DFT results

[r²SCAN+rVV10] orthorhombic copper germanide: bulk modulus B0 = 151 GPa
[r²SCAN] YPd2Sn (No. 225): bulk modulus B0 = 118 GPa
[r²SCAN] Nb2CuSi2 (P4/mbm): bulk modulus B0 = 185 GPa
[r²SCAN+rVV10] Bi2Ga4S9 (No. 11): bulk modulus B0 = 40 GPa
[r²SCAN] thulium phosphate (No. 141): bulk modulus B0 = 164 GPa; vs lab value: bulk modulus 144 GPa (zircon, 300 K, high-pressure XRD)
[r²SCAN] NiIn2 (No. 139): bulk modulus B0 = 93 GPa
[r²SCAN] stannite Cu2BeSnS4: bulk modulus B0 = 83 GPa
[r²SCAN] Sm3Pt8Ge3 (No. 12): bulk modulus B0 = 143 GPa